Computed values

| crystal | symmetry | system | functional | remark | result | observed |
|---|---|---|---|---|---|---|
| BAlNP | R3m | +1% biaxial strain in the (0001) plane | HSE06@PBE | - | calculated min. direct gap 2.502 eV | - |
| Ge7Si5 | Cm | -3.6% biaxial strain in the (001) plane, other dimensions held | GFN1-xTB (tight binding) | - | strain energy per atom 37.14 meV atom⁻¹; mean biaxial stress (tension positive) -7.668 GPa | - |
| manganese nickel silicide MnNi₉Si₂ | P4/mmm, no. 123 | - | PBE | - | a 3.524 angstrom; unit cell dimension c 10.50 angstrom | - |
| K2PdCl4 | P4/mmm | +0.75% biaxial strain in the (001) plane | r2SCAN | without LO-TO splitting | highest Γ-point phonon frequency 321 1/cm | unstrained K2PdCl4 (P4/mmm): highest zone-centre phonon = 332 cm⁻¹ (powder, far-infrared spectrum) |
| Cd₃S₂Te | P3m1, no. 156 | -3% equibiaxial strain in (0001), other strain components zero | PBE | - | frequency of the lowest Γ-point optical mode (negative values denote imaginary frequencies) 18.83 1/cm | - |
| B2 ruthenium aluminide | - | (001) biaxial strain, ε = +1.5% | CHGNet 0.3.0 (machine-learned potential) | - | cell volume per atom 13.6 Å³/atom | unstrained RuAl (Pm-3m): volume = 13.39 Å³/atom (diffraction) |
| Na3LiFe4Se8 | P1 | - | PBE | - | cell volume per atom 26.1 Å³/atom | - |
| SrCaFeNbO6 | F-43m | - | CHGNet 0.3.0 (machine-learned potential) | not the ground state | cell volume per atom 12.8 Å³/atom | - |
| Ti₃Co₃Ge₂Si | P6̄, no. 174 | - | r2SCAN | - | cell volume per atom 13.2 Å³/atom | - |
| indium(I) iodide | - | two-dimensional structure, in-plane uniaxial ε = -0.5%, ⊥ shortest lattice translation | PBE | - | frequency of the lowest Γ-point optical mode (negative values denote imaginary frequencies) 25.78 1/cm | - |
| Bi2MnAlO6 | I4/m | - | LDA | - | calculated band gap 0.00 eV | - |
| Al4SbN3 | Cm | - | optB88-vdW | - | formation energy from the elements -0.93 eV/atom | - |
| cobalt platinum silicide CoPt₃Si₈ | Pmmm, no. 47 | - | PBE | - | formation energy from the elements -0.44 eV/atom | - |
| silicon carbide | P3m1, no. 156 | - | PBEsol | - | calculated band gap 0.44 eV | SiC (6H): band gap = 3.0 eV (indirect, approximate) |
| lead zirconium titanium oxide Pb₃ZrTi₂O₉ | P4mm, no. 99 | - | PBE | - | calculated band gap 1.53 eV | - |
| AuAgZn₂ intermetallic | Fm3̄m, no. 225 | (001) biaxial strain, ε = +0.8% | PBE | without LO-TO splitting | highest Γ-point phonon frequency 159 1/cm | - |
| GaCu₂ intermetallic | I4/mmm, no. 139 | - | PBEsol | - | calculated band gap 0.00 eV | - |
| CsKAgInCl6 | I-4m2 | - | PET-OMat-S (machine-learned potential) | - | cell volume per atom 29.6 Å³/atom | - |
| MgC2 | I4/mmm | - | PBEsol | - | cell volume per atom 12.0 Å³/atom | - |
| hafnium germanate | I4₁/a, no. 88 | - | rev-vdW-DF2 | - | CBM effective mass 0.73 m_0 | - |
| ordered W₀.₅Mo₀.₅S₂ | P6̄m2, no. 187 | (0001) biaxial strain, ε = -1.5% | optB88-vdW | - | hole effective mass (harmonic mean over directions) 0.750 m_0 | - |
| scandium hafnium oxide Sc₂HfO₅ | Cmc2₁, no. 36 | - | PBEsol | - | cell volume per atom 13.2 Å³/atom | - |
| Ag₅NiSn₂ intermetallic | Pmm2, no. 25 | - | RPBE | - | formation energy from the elements 0.06 eV/atom | - |
| Ti₃MoCo₂ intermetallic | Fmm2, no. 42 | [100] axis strained uniaxially by +3% | EAM (force field) | - | cell volume per atom 15.3 Å³/atom | - |